Simulation summary

triclinic In2 O3 S3 Si2 (space group P1, no. 1)
functional: r2SCAN+D3(BJ)-ATM
mean electronic relative permittivity: 5.380
long-wavelength refractive index (mean over directions): 2.320

RuCuZn2 (space group Fm-3m)
functional: PET-MAD-S 1.6 (machine-learned potential)
lowest optical phonon at the zone centre (negative if imaginary): 160.4 cm⁻¹

RbK2LaCl6 (space group R3), +3% uniaxial strain along [0001]
functional: PBEsol
remark: without LO-TO splitting
highest zone-center phonon: 242 cm⁻¹

PbTi2O5 (space group Pmmn)
functional: r²SCAN
remark: doubtful
electron effective mass: 1.48 electron masses

monoclinic Al1 Au1 S2 (space group P2/c, no. 13), +1.5% uniaxial strain along [001]
functional: N12
volume: 18 Å³ per atom

rhombohedral ordered LiMg₀.₅Hg₀.₅F₃ (space group R3, no. 146), +3% uniaxial strain along [0001]
functional: PBEsol
energy relative to the unstrained cell: 1.756 meV/atom
uniaxial stress, positive in tension: 1.645 GPa

rhombohedral Li1 N2 Ta1 (space group R3̄m, no. 166)
functional: SevenNet-0 (machine-learned potential)
elastic constant C44: 16.55 GPa
Poisson's ratio (Hill average): 0.309

orthorhombic B4 V1 Zr1 (space group Immm, no. 71)
functional: r²SCAN
density of states within about 0.2 eV of the Fermi level: 0.380 states/eV per atom
Drude plasma energy (mean over directions): 5.193 eV
resistivity times mean free path, ρλ (mean over directions): 9.759 10⁻¹⁶ Ω m²

Cd4Hg2S3Te2Se (space group Cm)
functional: HISS
calculated band gap: 1.0 eV

kyawthuite (SbBiO4) (space group C2/c)
functional: SevenNet-l3i5 (machine-learned potential)
remark: without LO-TO splitting
highest zone-center phonon: 633 cm⁻¹
lab value: highest zone-centre phonon 783 cm⁻¹ (powder, Raman)

tetragonal Co3 V2 (space group I4/mmm, no. 139)
functional: PBEsol+DMFT
largest lasting moment of a d shell in the paramagnet: 0.481 μB
largest instantaneous moment of a d shell: 1.890 μB
mass enhancement of the quasiparticles: 1.674

ZrV2O4 (space group Imma)
functional: PBEsol
longitudinal speed of sound in a polycrystal: 7.197 km/s
transverse speed of sound in a polycrystal: 3.297 km/s
elastic Debye temperature: 512.9 K

Mn2SnSe4 (space group P2/m)
functional: PBEsol
remark: doubtful: it relaxed to a cell whose proportions differ from the given one's by over 8%; without LO-TO splitting
highest zone-center phonon: 224 cm⁻¹

Li2SiSe3 (space group Imm2)
functional: SevenNet-0 (machine-learned potential)
lowest optical phonon at the zone centre (negative if imaginary): 51.07 cm⁻¹

Mg2Cd3ZnSe6 (space group P-4m2)
functional: vdW-DF3-opt1
calculated smallest direct gap: 1.210 eV

orthorhombic N2 Sc1 Ti2 (space group Immm, no. 71)
functional: MACE-MPA-0 (machine-learned potential)
volume: 12 Å³ per atom

Na4SeS (space group P4/mmm)
functional: PBEsol
transverse speed of sound in a polycrystal: 2.697 km/s
elastic Debye temperature: 308.0 K

tetragonal Hf2 Ir1 (space group I4/mcm, no. 140)
functional: r²SCAN
volume: 20 Å³ per atom

orthorhombic Ag1 Al1 Se2 (space group Pmn2₁, no. 31)
functional: HSE06
calculated band gap: 0.8 eV
lab value: Ag1 Al1 Se2 (chalcopyrite, I-42d): band gap 2.55 eV

SrCaSb (space group I4/mmm)
functional: HISS+SOC
calculated band gap: 0.8 eV

tetragonal Ba1 Cu1 Zr1 (space group P4/nmm, no. 129), on the lattice of BaZrPt
functional: r²SCAN
resistivity from phonons at 300 K (in the basal plane): 96.91 μΩ cm
resistivity from phonons at 300 K (along c): 219.4 μΩ cm
electron-phonon coupling constant λ: 0.977
electrons' mean free path at 300 K: 1.589 nm

trigonal Ag1 Cl6 Ir1 K2 (space group P3̄m1, no. 164), +0.5% uniaxial strain along [1-100]
functional: PBEsol
energy relative to the unstrained cell: 0.043 meV/atom
uniaxial stress, positive in tension: 0.097 GPa

V2CuS4 (space group Imm2), at 5 GPa
functional: HSEsol
volume: 16 Å³ per atom

rhombohedral B1 Be2 F2 Fr1 O3 (space group R32, no. 155), +1% biaxial strain in the (0001) plane
functional: r²SCAN
lattice constant a: 4.508 Å
lattice constant c: 21.78 Å
density: 4.390 g/cm³
mean distance to the nearest neighbour: 1.631 Å
shortest distance from Fr to its first shell of neighbours: 3.035 Å
longest distance from Fr to its first shell of neighbours: 3.035 Å

trigonal Pt1 S2 Sn1 Te2 (space group P3m1, no. 156)
functional: r2SCAN+D3(BJ)
density of states within about 0.2 eV of the Fermi level: 0.234 states/eV per atom

half-Heusler ScPtSb (space group F-43m)
functional: HSE06
calculated band gap: 1.0 eV

cubic Ca1 Mg3 Se4 (space group Pm3̄m, no. 221)
functional: WC
volume: 22 Å³ per atom

tetragonal ordered Ga₀.₈Al₀.₂N (space group I4̄m2, no. 119)
functional: HSE06
calculated band gap: 3.4 eV
lab value: Ga0.8Al0.2N (alloy, P63mc): optical gap 3.88 eV (film, n-type, on sapphire, from transmission cut-off near 320 nm, nominal composition, optical transmission)

tetragonal Ga2 La3 (space group I4/mmm, no. 139), +1.5% biaxial strain in the (001) plane
functional: PBEsol
remark: without LO-TO splitting
highest zone-center phonon: 127 cm⁻¹

CuBiW2O8 (space group P1), +0.5% biaxial strain in the (001) plane
functional: r²SCAN
remark: without LO-TO splitting
highest zone-center phonon: 890 cm⁻¹

rhombohedral Cl3 Rb1 (space group R3̄m, no. 166)
functional: PBEsol
remark: doubtful
hole mass (harmonic mean over directions): 2.178 m_e

rhombohedral S3 Se2 Te1 Ti3 (space group R3, no. 146)
functional: rVV10
density of states within about 0.2 eV of the Fermi level: 0.353 states/eV per atom